Computed values

Within GGA-PBEsol, LiPd7As2 [I4/mmm] is found to have a volume of 15.4 Å³/atom. Within r2SCAN meta-GGA, tetragonal rubidium barium tantalum oxide (Rb2BaTa2O7) [I4/mmm, tetragonal] is found to have a volume of 15.4 Å³/atom. hexagonal scandium cadmium carbide (Sc3CdC2) [P6_3/mmc, hexagonal] was studied in r2SCAN meta-GGA, where its volume equals 17.2 Å³/atom. monoclinic ZnBaB2O5 [C2, monoclinic] was studied in r2SCAN meta-GGA, where its volume equals 13.2 Å³/atom. Li2FeSiO4 [Pmn21] was studied in HSE06 hybrid DFT, where its volume equals 10.3 Å³/atom. As measured, it has a volume of 10.44 Å³/atom (diffraction). Within HSEsol, rhombohedral lanthanum titanium oxide (La4Ti3O12) [R-3, rhombohedral] is found to have a volume of 11.9 Å³/atom. In the lab, it shows a volume of 12.33 Å³/atom (diffraction). Within r2SCAN meta-GGA, rhombohedral InZnAsTe [R3m, rhombohedral] is found to have a volume of 28.6 Å³/atom. Within r2SCAN+rVV10, trigonal InGeSe3 [P-31m, trigonal] is found to have a volume of 25.7 Å³/atom. Within r2SCAN+rVV10, HgGeTe [Pnma] is found to have a volume of 30.2 Å³/atom. orthorhombic potassium copper niobium selenide (K2CuNbSe4) [Fddd, orthorhombic] was studied in r2SCANh, where its volume equals 29.5 Å³/atom. Within r2SCANh, BaGaN [C2/m] is found to have a volume of 23.6 Å³/atom. Within r2SCAN meta-GGA, orthorhombic Tm-Mg-Al compound Tm3Mg2Al [Cmmm, orthorhombic] is found to have a volume of 24.7 Å³/atom. Within r2SCAN+rVV10, monoclinic iron vanadium selenide (Fe2VSe3) [P2_1/m, monoclinic] is found to have a volume of 20.2 Å³/atom. Within HSE06 hybrid DFT, PbSb2O6-type CaSb2O6 [P-31m] is found to have a volume of 13.4 Å³/atom. Measurements on it find a volume of 13.27 Å³/atom (294 K, diffraction). orthorhombic ruthenium aluminum boride (Ru3Al2B2) [Cmmm, orthorhombic] was studied in r2SCAN meta-GGA, where its volume equals 11.1 Å³/atom. Ba3Pt8Tl [R3m] was studied in r2SCAN meta-GGA, where its volume equals 20.6 Å³/atom.